Measurements on unstrained GaP (F-43m) find a highest zone-centre phonon of 364.8 cm⁻¹ (far-infrared ellipsometry). We ran DFT (PBE) on GaP (using the GaAs cell parameters) (remark: without LO-TO splitting) and found that its highest zone-center phonon frequency is 294 cm-1.
We ran DFT (PBE) on a sheet of FeTaSe$_{4}$ (uniaxial strain of +3.6% parallel to the shortest primitive vector) (remark: without LO-TO splitting) and found that its highest zone-center phonon frequency is 305 cm-1.
We ran PET-MAD-S 1.6+D3(BJ) (machine-learned potential) on Al$_{3}$PAsSb (#44) (remark: without LO-TO splitting) and found that its highest zone-center phonon frequency is 408 cm-1.
We ran DFT (PBE) on AgCuCl$_{2}$ (#156) (biaxially strained by +2.4% in the (0001) plane, cell otherwise fixed) (remark: without LO-TO splitting) and found that its highest zone-center phonon frequency is 220 cm-1.
When ordered Mg$_{0.25}$Cd$_{0.25}$Zn$_{0.5}$O (#25) (-2% biaxial strain parallel to (100)) is calculated with DFT (LDA) (remark: without LO-TO splitting), the highest zone-center phonon frequency is 586 cm-1.
When ordered Li$_{3}$OCl$_{0.5}$Br$_{0.5}$ (#123) (ε = +3.6% along [001], all other strain components zero) is calculated with MACE-MPA-0 (machine-learned potential) (remark: without LO-TO splitting), the highest zone-center phonon frequency is 498 cm-1.
When YSc$_{4}$N$_{5}$ (#87) (-1% biaxial strain parallel to (110)) is calculated with PET-MAD-S 1.6 (machine-learned potential) (remark: without LO-TO splitting), the highest zone-center phonon frequency is 573 cm-1.
As measured, Ga2S3 (Cc) has a highest zone-centre phonon of 407 cm⁻¹ (powder, Raman scattering). We ran DFT (PBE) on Ga$_{2}$S$_{3}$ (#167) (remark: without LO-TO splitting) and found that its highest zone-center phonon frequency is 346 cm-1.